DFT-r2SCAN gives a neutral Si vacancy (next to 1 Ge and 3 Si) in Sn6Ge3Si5 (P1) (28-atom cell) a mean outward shift of the defect site's first shell of neighbours of -0.557 Å and a largest shift of a host atom of 2.284 Å.
PET-OMAD-S (machine-learned potential) gives Zn3CdTe2Se2 (#35) a shear modulus (Hill average) of 21.53 GPa, a Young's modulus (Hill average) of 56.73 GPa, a highest zone-centre vibration of the computed cell of 193.7 cm⁻¹, an energy of mixing from Zn3CdTe4 and Zn3CdSe4 in the P-43m structure of 19.77 meV/atom, a Poisson's ratio (Hill average) of 0.318 and a longitudinal speed of sound in a polycrystal of 3.779 km/s.
MACE-MPA-0+D3(BJ) (machine-learned potential) gives neutral interstitial tellurium (Te_{i}) in CdZnTe2 (#160) (28-atom cell, from the pure elements) a defect formation energy of 1.68 eV.
DFT (LDA) predicts that iridium-site nickel (NiIr) (site 1 of 2) in ZrMoIr2Si2 (#31) (1 in 8) has a density of states within about 0.4 eV of the Fermi level of 0.532 states/eV per atom.
HSE06@PBE predicts that the trigonal LiNbO3(11-20) surface (7.8 Å film) has a calculated smallest direct gap of 4.913 eV. Experimentally, bulk LiNbO3 (R3c) has a smallest direct gap of 3.8 eV (single crystal, optical absorption).
PBE0@PBE predicts that an ultrathin sheet of In6Te3Se2S (remark: doubtful) has an ionization energy of 6.35 eV.
PET-OMat-S+D3(BJ) (machine-learned potential) predicts that HfSnS2Se2 (#6) has a bulk modulus of 36 GPa.
DFT-PBE predicts that γ-Si3N4 (#227) (remark: doubtful: it includes the strain energy of another functional's geometry) has an energy of formation of -0.95 eV/atom. When Si3N4 (Fd-3m) is measured, the formation enthalpy is -776 kJ/mol (powder, oxide melt drop solution calorimetry).
PBE+D3 gives the orthorhombic MgSiN2(100) surface (10.6 Å film) an electron affinity of 2.65 eV.
DFT-r2SCAN predicts that indium-site lead (PbIn) in InBi (#216) (1 in 16) has a density of states within about 0.4 eV of the Fermi level of 0.149 states/eV per atom.
DFT-PBEsol gives silicon-site boron (BSi) (site 1 of 2) in HfSnSi2O8 (#119) (1 in 6) a lattice constant a of 6.541 Å, a lattice constant c of 5.935 Å, a mean distance from the doped site to its 4 nearest neighbours of 1.494 Å and a change in volume per atom of -1.308 %.
DFT-PBEsol gives VWMoSi6 (#42) an energy of formation of -0.53 eV/atom.